Computed values

Formula & Symmetry & System & Theory & Remark & Theoretical band gap [eV] & measured \\
\hline
Sc3InN4 & C2/m & -1% biaxial strain in the (001) plane & PBEsol & - & 0.93 & - \\
InAl2PAs2 & I-4m2 & - & r2SCAN & - & 1.71 & - \\
cubic GeHfO$_3$ & #221 & cell parameters taken from GeTiO$_3$ & HSE06 & - & 2.86 & - \\
orthorhombic ordered In$_{0.25}$Al$_{0.75}$Sb & #25 & - & HSE06 & - & 1.45 & - \\
monoclinic zinc metasilicate & #12 & - & PBE0@PBE & - & 5.32 & - \\
rhombohedral Be$_3$ZnSSe$_3$ & #160 & - & revTPSS & - & 2.69 & - \\
Ba3B2As4 & P212121 & +2% biaxial strain in the (010) plane, other dimensions held & HSE06@PBE & - & 2.09 & - \\
ideal beta-cristobalite germanium oxide & #227 & (110) plane strained biaxially by -1% & HSE06@PBE & - & 4.47 & unstrained GeO2 (rutile, P42/mnm): band gap 4.68 eV (10 K, optical absorption) \\
In4Sb3N & P-43m & - & PBEsol & - & 0.00 & - \\
monoclinic Rb$_2$PbGeO$_4$ & #5 & cell parameters taken from Cs$_2$PbGeO$_4$ & PBE0@PBE & - & 4.54 & - \\
rhombohedral ordered Mo$_{0.25}$W$_{0.75}$S$_2$ & #160 & - & LDA (VWN) & - & 0.79 & Mo0.25W0.75S2 (R3m): band gap 2.27 eV (nanostructure, 1 layer, 295 K, scanning tunnelling spectroscopy) \\
trigonal Ge$_2$AsScO$_5$ & #156 & - & rev-vdW-DF2 & - & 0.00 & - \\
CuAu-I ordered In$_{0.5}$Ga$_{0.5}$As & - & - & HSE06 & - & 0.76 & In0.5Ga0.5As (alloy): band gap 0.8 eV (polycrystal, 100 K, direct, n = 5e16 to 2.5e18 cm-3, photoconductivity) \\
NbBi & I41md & +1.6% biaxial strain in the (001) plane & WC & - & 0.00 & - \\
FeMo2 & P-3m1 & P-3m1 order with 42% unlike pairs & MS2 & - & 0.00 & - \\
rhombohedral TiNbCN & #160 & - & revTPSS & - & 0.00 & - \\
cubic titanium orthosilicate & #216 & - & HSE03 & - & 5.52 & - \\
Pb4SnS5 & Immm & - & mBJ & - & 0.80 & Pb0.8Sn0.2S (alloy, Pnma): band gap 1.22 eV (295 K, diffuse reflectance) \\
rhombohedral CuFeC$_2$O$_6$ & #148 & (0001) plane strained biaxially by -1.5% & PBE & doubtful: the gap is so narrow that the bands may be crossed or inverted & 0.02 & - \\
rhombohedral ScInGa$_2$Se$_6$ (scandium indium gallium selenide) & #146 & - & PBEsol & - & 0.53 & - \\
hexagonal close-packed osmium & - & uniaxially strained by -2% along [11$\bar{2}$0] & PBEsol & - & 0.00 & unstrained Os (P63/mmc): band gap 0 eV (a metal, no gap) \\
Ni2PdIn3 & Cmmm & +3% biaxial strain in the (001) plane & WC & - & 0.00 & - \\
trigonal GaBP$_2$ & #156 & - & PBE+D3 & - & 0.42 & - \\
tungsten disulphide & - & two-dimensional crystal, isotropic in-plane strain of +1% & GLLB-SC & - & 2.41 & - \\